Computed values

DFT-r2SCAN run on YNiSb in F-43m finished: volume = 21.2 Å³/atom; vs lab value: volume 20.96 Å³/atom (diffraction)
RPBE run on Mn3Ta2O8 in I41/a finished: lattice constant a = 11.602 Å, lattice constant c = 9.909 Å; vs lab value: a = 11.273 Å (tetragonal anion-deficient fluorite-related, 300 K, powder neutron diffraction)
DFT-PBEsol run on Au2Lu in #139 finished: energy of formation = -0.87 eV/atom
vdW-DF-cx run on tetragonal lithium yttrium fluoride finished: elastic constant C33 = 160 GPa, elastic constant C44 = 34.5 GPa, elastic constant C66 = 18.6 GPa; vs lab value: C33 156 GPa (tetragonal, single crystal, 298 K), C44 40.9 GPa (tetragonal, single crystal, 298 K), C66 17.7 GPa (single crystal)
revPBE+D3 run on YAl2 in Fd-3m finished: energy of formation = -0.56 eV/atom; vs lab value: formation enthalpy -160.4 kJ/mol (Calvet calorimetry)
RPBE run on Na2Ti2Sb2O in I4/mmm finished: volume = 21.5 Å³/atom; vs lab value: volume 20.40 Å³/atom (diffraction)
AM05 run on rock-salt lithium hydride finished: isotropic shear modulus = 43.3 GPa, isotropic Young's modulus = 92.0 GPa, isotropic Poisson's ratio = 0.0619, elastic constant C11 = 86.1 GPa, elastic constant C12 = 9.5 GPa, elastic constant C13 = 9.5 GPa; vs lab value: shear modulus 36 GPa (isotropic average of measured elastic constants), Young's modulus 79.3 GPa (polycrystal, 298 K, 7Li isotope, Voigt average of single-crystal constants, ultrasound), Poisson's ratio 0.106 (isotropic average of measured elastic constants), C11 63.6 GPa (single crystal, ultrasonic sound velocity), C12 14.8 GPa (NaCl type, single crystal, 298 K, 7Li isotope, ultrasonic)
rev-vdW-DF2 run on α-VIr in Cmmm finished: energy of formation = -0.54 eV/atom
r2SCAN+D3 run on NaTl-type InLi finished: energy of formation = -0.38 eV/atom
rev-vdW-DF2 run on alpha-cesium chloride in #221 finished: bulk modulus = 19 GPa; vs lab value: bulk modulus 17.1 GPa (piston volume)
rVV10 run on red bronze Mo3KO9 finished: energy of formation = -2.18 eV/atom
B3LYP run on cubic rubidium sulphide finished: lattice constant a = 7.892 Å; vs lab value: a = 7.65 Å (antifluorite)